{"compound": "NbVRu2", "space_group": "P4/mmm", "system": "(110) surface, 6.2 Å film", "method": "MS-B86bl", "density of states within about 0.2 eV of the Fermi level [states/eV per atom]": 0.935}
{"compound": "hexagonal molybdenum mononitride", "space_group": "P6_3/mmc", "system": "Zn_Mo defect (site 1 of 2), 1-in-16 replacement", "method": "vdW-DF3-opt1", "density of states within about 0.4 eV of the Fermi level [states/eV per atom]": 0.379}
{"compound": "triclinic CsCuAs", "space_group": "P-1", "method": "DFT-HSE06", "density of states within about 0.4 eV of the Fermi level [states/eV per atom]": 0.458}
{"compound": "tetragonal BaAuIn2Si", "space_group": "I4mm", "system": "neutral Si_Au defect, 25-atom supercell", "method": "SOGGA", "density of states within about 0.4 eV of the Fermi level [states/eV per atom]": 0.352}
{"compound": "rhombohedral Ga13CN", "space_group": "R3m", "method": "DFT-PBEsol", "energy of formation [eV per atom]": 0.13}
{"compound": "orthorhombic Sc3Se2", "space_group": "Pnma", "system": "In_Sc defect (site 2 of 3), 1-in-24 replacement", "method": "DFT-r2SCAN", "substitution energy [eV]": 1.62}
{"compound": "CsCl-type ruthenium monosilicide", "space_group": "Pm-3m", "system": "Cu_Ru defect, 1-in-16 replacement", "method": "r2SCAN+rVV10", "density of states within about 0.4 eV of the Fermi level [states/eV per atom]": 0.203}
{"compound": "double perovskite Ca2NiWO6", "method": "CHGNet 0.3.0 (machine-learned potential)", "volume [Å³ per atom]": 11.9, "experiment": "volume 11.50 Å³/atom (diffraction)"}
{"compound": "hexagonal HfNi6Ge6", "space_group": "P6/mmm", "system": "(10-11) surface, film thickness 3.8 Å", "method": "DFT-r2SCAN", "surface energy [J/m²]": 1.35}
{"compound": "Cu2ZnSiS2Se2", "space_group": "C2", "system": "Cl substituting for S, 6.25% Cl", "method": "DFT-PBEsol", "remark": "doubtful: the cells may differ in a second way, such as a distortion that only some of them made, so their differences needn't come from the stated change", "lattice constant a [Å]": 11.89, "lattice constant b [Å]": 5.380, "lattice constant c [Å]": 5.385, "mean distance from the doped site to its 4 nearest neighbours [Å]": 2.668, "change in volume per atom [%]": 1.267}
{"compound": "orthorhombic Cd5S3SeTe", "space_group": "Imm2", "system": "(010) surface, film thickness 6.4 Å", "method": "HISS", "electron affinity [eV]": 3.71}
{"compound": "orthorhombic Zn6SSe5", "space_group": "Pmm2", "system": "neutral Vac_Se defect (site 3 of 3), 24-atom supercell", "method": "DFT-PBEsol", "computed widest gap near the Fermi level [eV]": 1.119, "computed gap between filled and empty levels [eV]": 1.119}
{"compound": "rhombohedral Co2Pt2Ni3", "space_group": "R-3m", "system": "(11-20) surface, film thickness 3.9 Å", "method": "r2SCAN+rVV10", "remark": "doubtful", "spin polarisation near the Fermi level [%]": -53.02}
{"compound": "CuIrGeS4", "space_group": "Imma", "system": "neutral H interstitial, 28-atom cell", "method": "DFT-r2SCAN", "computed widest gap near the Fermi level [eV]": 0.521, "computed gap between filled and empty levels [eV]": 0.000}
{"compound": "monoclinic LaY5C3Se3", "space_group": "Cm", "method": "DFT-r2SCAN", "bulk modulus [GPa]": 98}
{"compound": "Mg3Au12In", "space_group": "P4/mmm", "system": "Li substituting for Au (site 4 of 5), 1 in 24", "method": "DFT-PBEsol", "substitution energy [eV]": -0.52}
{"compound": "monoclinic AsSeCl", "space_group": "C2/m", "system": "2D slab, number of layers: 3", "method": "HSE06+D3", "computed smallest direct gap [eV]": 1.830, "hole mass (harmonic mean over directions) [m_e]": 0.693}
{"compound": "ZnSnO3", "space_group": "Pnc2", "method": "MACE-MPA-0+D3(BJ) (machine-learned potential)", "shear modulus (Hill average) [GPa]": 61.35, "Young's modulus (Hill average) [GPa]": 164.3, "Poisson's ratio (Hill average)": 0.339, "longitudinal speed of sound in a polycrystal [km/s]": 6.070, "transverse speed of sound in a polycrystal [km/s]": 2.997, "elastic Debye temperature [K]": 446.6}
{"compound": "monoclinic BaCdTiSe4", "space_group": "P2_1/m", "method": "DFT-PBEsol", "mean distance from Cd to its 6 nearest neighbours [Å]": 2.853}
{"compound": "Zn2PBr", "space_group": "I-42d", "system": "neutral H interstitial, 32-atom cell, from the pure elements", "method": "MACE-MPA-0+D3(BJ) (machine-learned potential)", "defect formation energy [eV]": 0.82}
{"compound": "trigonal In2Ga4PSb5", "space_group": "P3m1", "system": "neutral Vac_Sb defect (site 5 of 5), 48-atom supercell", "method": "DFT-HSE06", "remark": "doubtful", "net spin moment of the cell [μB]": 0.000, "largest spin moment on one atom [μB]": 0.000}
{"compound": "tetragonal AgSn4Sb5", "space_group": "I4/mmm", "system": "neutral Vac_Sb defect (next to 4 Ag and 2 Sn), 50-atom supercell", "method": "optB88-vdW", "density of states within about 0.4 eV of the Fermi level [states/eV per atom]": 0.502}
{"compound": "triclinic RhAsP", "space_group": "P1", "system": "neutral Rh_P defect (site 2 of 2), pure-element reservoirs, 36-atom supercell", "method": "DFT-r2SCAN", "defect formation energy [eV]": 2.36}
{"compound": "monoclinic MgAs2P2", "space_group": "P2_1/c", "method": "DFT-HSE06", "density [g/cm³]": 3.649, "mean distance to the nearest neighbour [Å]": 2.352, "lattice constant a [Å]": 5.290, "lattice constant b [Å]": 5.274, "lattice constant c [Å]": 7.781, "β of the conventional cell [°]": 98.19}